HSE06 predicts that Na2K3RbAs2 (P3m1, No. 156) (-3% axial strain in the [11-20] direction) has a lattice constant a of 5.359 Å, a lattice constant c of 10.89 Å, a density of 2.493 g/cm³, a mean distance to the nearest neighbour of 3.264 Å, a shortest distance from As to its first shell of neighbours of 3.021 Å and a longest distance from As to its first shell of neighbours of 3.149 Å.
PBEsol predicts that Y2PtN2 (I4/mmm) has a lattice constant a of 3.416 Å, a lattice constant c of 12.56 Å, a density of 9.086 g/cm³ and a mean distance to the nearest neighbour of 2.151 Å.
r2SCAN gives HgCu2SiSe4 (I-42m, No. 121) a lattice constant a of 5.754 Å, a lattice constant c of 10.88 Å, a density of 6.192 g/cm³ and a mean distance to the nearest neighbour of 2.381 Å. Experimentally, HgCu2SiSe4 (wurtz-stannite, Pmn21) has a density of 6.248 g/cm³ (300 K, X-ray).
PBEsol predicts that Mg2PtAg (Pmmm) has a lattice constant a of 3.034 Å, a lattice constant b of 3.365 Å, a lattice constant c of 6.468 Å, a density of 8.840 g/cm³ and a mean distance to the nearest neighbour of 2.754 Å.
r2SCAN predicts that BaGe3Si (I4mm, No. 107) has a lattice constant a of 4.690 Å, a lattice constant c of 10.85 Å and a mean distance from the Ge site to its first shell of neighbours of 2.654 Å.
r2SCAN gives Fr2AsCl5 (I4mm, No. 107) a lattice constant a of 7.859 Å, a lattice constant c of 9.566 Å, a density of 3.925 g/cm³ and a mean distance to the nearest neighbour of 2.725 Å.
r2SCAN gives CuNa5O2Te (P4/mmm, No. 123) a lattice constant a of 4.687 Å, a lattice constant c of 8.335 Å, a density of 3.066 g/cm³ and a mean distance to the nearest neighbour of 2.261 Å.
r2SCAN gives Na2RbSbO4 (I-42m, No. 121) (under biaxial strain of +2% in the (001) plane) a lattice constant a of 6.070 Å, a lattice constant c of 7.501 Å, a density of 3.812 g/cm³, a mean distance to the nearest neighbour of 2.140 Å, a shortest distance from Rb to its first shell of neighbours of 2.933 Å and a longest distance from Rb to its first shell of neighbours of 3.104 Å.
r2SCAN predicts that Ca6Se3O2 (C2/m) (-0.5% biaxial strain in the (001) plane) has a lattice constant a of 6.562 Å, a lattice constant b of 11.77 Å, a lattice constant c of 6.712 Å, a density of 3.411 g/cm³, a mean distance to the nearest neighbour of 2.586 Å and a shortest distance from Se to its first shell of neighbours of 2.814 Å.
r2SCAN gives AgH3NBr (P21/m, No. 11) a lattice constant a of 4.240 Å, a lattice constant b of 5.887 Å, a lattice constant c of 6.828 Å, a density of 4.019 g/cm³, a mean distance to the nearest neighbour of 1.467 Å and a β of the conventional cell of 96.79 °. Experiment gives AgH3NBr (P21/m) a = 4.193, b = 5.873, c = 6.757 Å (100 K, X-ray diffraction, on the paper's own axes).
r2SCAN gives VScB4 (P6/mmm, No. 191) a lattice constant a of 3.033 Å, a lattice constant c of 6.629 Å, a density of 4.375 g/cm³ and a mean distance to the nearest neighbour of 1.972 Å.
PBEsol predicts that phase III potassium nitrate has a lattice constant a of 5.410 Å, a lattice constant c of 9.008 Å, a density of 2.206 g/cm³ and a mean distance to the nearest neighbour of 1.563 Å. When it is measured, a = 5.487, c = 9.156 Å (diffraction). When KNO3 (orthorhombic, Pnma) is measured, the density is 2.109 g/cm³ (289 K).
r2SCAN gives NbW (Cmmm) a lattice constant a of 3.227 Å, a lattice constant b of 4.543 Å, a lattice constant c of 4.574 Å, a density of 13.71 g/cm³, a mean distance to the nearest neighbour of 2.786 Å and a shortest distance from W to another atom of 2.786 Å.
HSE06 gives InBa2PO6 (Fm-3m, No. 225) a lattice constant a of 7.880 Å, a density of 7.011 g/cm³, a mean distance to the nearest neighbour of 2.003 Å, a shortest distance from Ba to its first shell of neighbours of 2.795 Å and a longest distance from Ba to its first shell of neighbours of 2.795 Å.
r2SCAN predicts that beta-silicon nitride (P63/m, No. 176) has a lattice constant a of 7.604 Å, a lattice constant c of 2.905 Å, a density of 3.202 g/cm³ and a mean distance to the nearest neighbour of 1.731 Å. In the lab, it shows a = 7.602, c = 2.906 Å (150 K, diffraction) and a density of 3.187 g/cm³ (β, X-ray density).
r2SCAN gives CaBePH (P3m1) a lattice constant a of 3.766 Å, a lattice constant c of 4.410 Å, a density of 2.485 g/cm³ and a mean distance to the nearest neighbour of 1.846 Å.